First-principles data

BEEF-vdW, with its ensemble's spread predicts that TaCl5 (space group C2/m) has an E_form of -1.50 eV/atom. When it is measured, the formation enthalpy is -859 kJ/mol (monoclinic, 298 K). LAK gives Cd2SrSb2 (space group P-3m1) a cell volume per atom of 32.8 Å3/atom. In the lab, it shows a volume of 30.04 Å³/atom (diffraction). rVV10 gives LaNiC2 (space group Amm2) a length of lattice vector a of 4.026 Å, a b-axis lattice constant of 4.586 Å and a c of 6.216 Å. Measurements on it find a = 3.956, b = 4.563, c = 6.204 Å (on the paper's own axes). vdW-DF-cx predicts that chalcopyrite ZnSnAs2 (space group I-42d) has a single-crystal elastic constant C33 of 88.7 GPa, a single-crystal elastic constant C44 of 41.7 GPa and a single-crystal elastic constant C66 of 41.8 GPa. B3LYP gives Nb2MgO6 (space group Pbcn) a calculated smallest direct gap of 5.49 eV. When Nb2MgO6 (Pbcn) is measured, the optical gap is 4.2 eV (single crystal, 15 K, optical absorption edge). r²SCAN predicts that tetragonal Fe2B (space group I4/mcm) has a cell volume per atom of 9.2 Å3/atom. Experiment gives it a volume of 9.24 Å³/atom (diffraction). MS2 gives 211 MAX phase AlNb2C a cell volume per atom of 14.4 Å3/atom. revTPSS gives AlB2-type ScB2 a bulk modulus B0 of 199 GPa. In experiments on it, the bulk modulus is 196 GPa (powder, high-pressure X-ray diffraction). PBEsol, Reuss's bound at 300 K, on the crystal relaxed again in that gives Be4B (space group P4/nmm) a bulk modulus B0 of 132 GPa. Measurements on it find a bulk modulus of 132 GPa (ceramic, contains BeO and BeB2 impurities and some porosity). HSEsol gives hcp Tl a length of lattice vector a of 3.486 Å and a c of 5.408 Å. Experimentally, it has a = 3.457, c = 5.525 Å (hcp, 291 K). DFT-LDA predicts that defect chalcopyrite Ga2CdS4 (space group I-4) has a length of lattice vector a of 5.433 Å and a c of 10.109 Å. In experiments on it, a = 5.577, c = 10.08 Å (defect chalcopyrite, 298 K). AM05 gives Al2Gd (space group Fd-3m) a polycrystalline shear modulus G of 66.4 GPa, an orientation-averaged Young's modulus of 156 GPa, an effective isotropic Poisson ratio of 0.178, a single-crystal elastic constant C11 of 175 GPa, a single-crystal elastic constant C12 of 34.0 GPa and a single-crystal elastic constant C13 of 34.0 GPa. Experiment gives it a C11 of 169.3 GPa (4 K, measured elastic constants) and a C12 of 34.92 GPa (4 K, measured elastic constants). HSEsol predicts that NaCl (remark: without LO-TO splitting) has a highest optical phonon frequency at Γ of 169 cm-1. As measured, NaCl (Fm-3m) has a highest zone-centre phonon of 164 cm⁻¹ (film, far-infrared transmission). r²SCAN predicts that olivine MnLiPO4 has a cohesive energy of 5.23 eV/atom. BLYP predicts that Al2Mg3Si3O12 (space group Ia-3d) (remark: the highest of several) has a wavenumber of the LO mode at the zone centre of 995 cm-1. GGA-PBE gives C15 Al2Ca an E_form of -0.33 eV/atom. Experiment gives it a formation enthalpy of -100 kJ/mol.